How well do first-principles methods describe calcite-type NaNO3?

### Density
| source | value | notes |
|---|---|---|
| rev-vdW-DF2 | 2.27 g/cm³ | calculated |
| r²SCAN0 | 2.35 g/cm³ | calculated |
| hybrid DFT (HSE06) | 2.222 g/cm³ | calculated |
| r²SCAN+rVV10 | 2.38 g/cm³ | calculated |
| DFT-PBE | 2.153 g/cm³ | calculated |
| DFT (r2SCAN) | 2.32 g/cm³ | calculated |
| DFT-PBEsol | 2.275 g/cm³ | calculated |
| DFT (LDA) | 2.511 g/cm³ | calculated |
| expt. | 2.26 g/cm³ | 293 to 298 K |
| expt. | 2.29 g/cm³ | nitratite |
| expt. | 2.257 g/cm³ | G0_1 type |

### C33
| source | value | notes |
|---|---|---|
| DFT (LDA) | 41.77 GPa | calculated |
| MACE-MPA-0 (machine-learned potential) | 33.34 GPa | calculated |
| DFT (r2SCAN) | 36.6 GPa | calculated |
| PET-OMAD-S (machine-learned potential) | 33.73 GPa | calculated |
| DFT-PBEsol | 31.79 GPa | calculated |
| expt. | 37.4 GPa | soda niter, single crystal, 298 K |
| expt. | 32.8 GPa | by ultrasonic pulse echo, on a single crystal |
| expt. | 32.84 GPa | ultrasonic |

### Shear modulus
| source | value | notes |
|---|---|---|
| DFT-PBEsol | 13.93 GPa | calculated |
| r²SCAN+rVV10 | 17 GPa | calculated |
| PET-OMAD-S (machine-learned potential) | 15.28 GPa | calculated |
| DFT (LDA) | 17.19 GPa | calculated |
| DFT-PBE | 12.8 GPa | calculated |
| SevenNet-0 (machine-learned potential) | 11.9 GPa | calculated |
| MACE-MPA-0 (machine-learned potential) | 13.01 GPa | calculated |
| hybrid DFT (HSE06) | 14 GPa | calculated |
| DFT (r2SCAN) | 16 GPa | calculated |
| expt. | 12 GPa | nitratine, single crystal, 298 K, isotropic average |

### Static dielectric constant
| source | value | notes |
|---|---|---|
| DFT-PBE | 5.614 | calculated |
| DFT (r2SCAN) | 5.3 | calculated |
| DFT-PBEsol | 5.449 | calculated |
| expt. | 5.18 | polycrystal, solidified from the melt |

### Lattice constant a
| source | value | notes |
|---|---|---|
| DFT (r2SCAN) | 5.066 Å | calculated |
| DFT-PBEsol | 5.113 Å | calculated |
| hybrid DFT (HSE06) | 5.099 Å | calculated |
| DFT-PBE | 5.163 Å | calculated |
| DFT (LDA) | 5.01 Å | calculated |
| expt. | 5.07 Å | nitratite |
| expt. | 5.07 Å | soda niter (calcite type), 298 K, X-ray diffraction |
| expt. | 5.071 Å | calcite type (NaNO3 structure), hexagonal cell, 296 K |